Al2SnI4Br2 (P1) / r2SCAN+D3(BJ) / ΔHf: -0.9 eV atom⁻¹
NbNiGe (Pnma), (100) surface, 9.4 Å film / vdW-DF3-opt1 / density of states N(E) averaged over approximately EF ± 0.2 eV: 0.934 states/eV per atom
Ta2W2VC5 (I4/mmm) / PET-OMAD-S (machine-learned potential) / GH: 145.9 GPa / E_Hill: 378.7 GPa / elastic tensor component C11: 511.8 GPa / elastic tensor component C12: 290.6 GPa / elastic tensor component C13: 163.1 GPa / elastic tensor component C33: 559.0 GPa
CdBr2 (R-3m), sheet, 1 layer / r2SCAN+D3(BJ) / E_vac − E_CBM: 3.6 eV
Hf3Zr2S5Se5 (P3m1), neutral S-on-Se antisite (site 1 of 5), 45-atom cell / r2SCAN+D3(BJ) / mean radial shift ⟨Δr⟩ of the defect's first neighbours (negative if inward): -0.035 Å / maximum host-atom displacement Δr_max: 0.036 Å
Y5Ge2O12 (C2/m), F on the O site (site 3 of 4), 1 of 24 replaced / r²SCAN / energy of substitution: -3.6 eV
Sc3In2AlN6 (P2/m), C on the N site (next to 4 In and 2 Sc), with 8.33% carbon / optPBE-vdW / calculated widest gap in the density of states around EF: 0.593 eV / calculated E_LUMO − E_HOMO: 0.000 eV
β-Sr2SiO4, Ir on the Si site, 1 of 4 replaced / HSE / calculated widest gap in the density of states around EF: 2.430 eV / calculated E_LUMO − E_HOMO: 2.430 eV / total magnetization of the cell: 3 μ_B
InGa2AlP4 (P1) / GGA-PBEsol / calculated widest gap in the density of states around EF: 1.144 eV / calculated E_LUMO − E_HOMO: 1.144 eV
K5AuI4 (I4/mmm), (110) surface, 13.9 Å film / r²SCAN / E_vac − E_CBM: 1.9 eV
ScHfCuGa (F-43m), neutral antisite Sc on the Cu sublattice, 32-atom supercell, referenced to the pure elements / HSE (remark: doubtful: it includes the strain energy of another functional's geometry) / formation energy: 1.0 eV
AuAgF6 (P312), neutral Cu interstitial, 24-atom cell / r²SCAN / total magnetization of the cell: 1 μ_B / max. atomic spin moment ms: 0.660 μ_B
Ca3Pt2Ni7 (R-3m), neutral antisite Ni on the Pt sublattice, 36-atom supercell / r²SCAN / density of states N(E) averaged over approximately EF ± 0.4 eV: 0.820 states/eV per atom / degree of spin polarisation around EF: -43.55 % / max. atomic spin moment ms: 0.580 μ_B
PbCd3Se3Te (Pmm2), neutral Se-site vacancy (next to 3 Cd and 1 Pb), 32-atom supercell, referenced to the pure elements / PET-OMat-S (machine-learned potential) / formation energy: 2.3 eV
monoclinic GdNbO4, (110) surface, d_slab = 9.6 Å / HSE (remark: doubtful: it includes the strain energy of another functional's geometry) / E_surf: 1.1 J/m^2
InTaO4 (C2/m), (001) surface, d_slab = 19.9 Å / HSE / average nearest-neighbor distance ⟨dNN⟩: 1.933 Å / slab thickness between the outermost nuclei: 19.90 Å / minimum nearest-neighbour distance: 1.709 Å
Cd3STe2 (P1), As on the Te site (site 1 of 4), 1 of 8 replaced / PET-OMAD-S (machine-learned potential) / energy of substitution: 1.2 eV
RbLiHgF6 (P312), (11-20) surface, d_slab = 8.1 Å / HSE / calculated electronic band gap: 0.6 eV
Sc2GeSe (P4/mmm) / GGA-PBEsol / incompressibility: 88 GPa
CaHf2Ir2 (I4/mmm), Sc on the Hf site, 1 of 10 replaced / r2SCAN+SOC / density of states N(E) averaged over approximately EF ± 0.4 eV: 0.551 states/eV per atom
Cd8S2Se5Te (Cm), Cl on the S site (site 2 of 2), 1 of 4 replaced / HSE / calculated widest gap in the density of states around EF: 0.970 eV / calculated E_LUMO − E_HOMO: 0.000 eV
Ni2GaS3 (Cc), (010) surface, d_slab = 10.8 Å / r²SCAN / electron work function: 5.5 eV
NbIr2 (I4_1/amd), (001) surface, d_slab = 18.0 Å / DFT-LDA / electron work function: 5.2 eV
Co7Ge3Si (P3m1) / r²SCAN (remark: doubtful: the run may have ended in a false, metastable or unconverged electronic or spin state) / density of states N(E) averaged over approximately EF ± 0.4 eV: 0.782 states/eV per atom / degree of spin polarisation around EF: -43.40 %
Ta3W2Mo3 (Immm) / r²SCAN / a: 3.201 Å / unit cell dimension b: 4.521 Å / c: 18.18 Å / D_calc: 15.13 g/cm³ / average nearest-neighbor distance ⟨dNN⟩: 2.732 Å / minimum nearest-neighbour distance: 2.693 Å
ScS (P6_3/mmc), (10-10) surface, d_slab = 6.1 Å / PET-OMat-S (machine-learned potential) / E_surf: 0.8 J/m^2
Ge2Bi3SbTe8 (Pm) / HSE / calculated electronic band gap: 0.9 eV
HfZr5Au2N2 (I4/mmm) / r²SCAN / ΔHf: -1.1 eV atom⁻¹
AgAlSe2 (P4_2/m), Cd on the Al site, 1 of 8 replaced / r²SCAN / calculated widest gap in the density of states around EF: 2.575 eV / calculated E_LUMO − E_HOMO: 0.000 eV; vs lab value: undoped AgAlSe2 (I-42d): band gap = 2.7 eV (powder, diffuse reflectance)
Cr3MnGa2 (P4mm) / AM05 / density of states N(E) averaged over approximately EF ± 0.4 eV: 0.797 states/eV per atom
LaSeO3F (P-1), (100) surface, d_slab = 9.2 Å / SevenNet-0 (machine-learned potential) / E_surf: 0.3 J/m^2
TaPtSSe3 (P3m1), Cl on the Se site (site 3 of 3), 1 of 12 replaced / MS1 (remark: doubtful: it includes the strain energy of another functional's geometry) / energy of substitution: 0.7 eV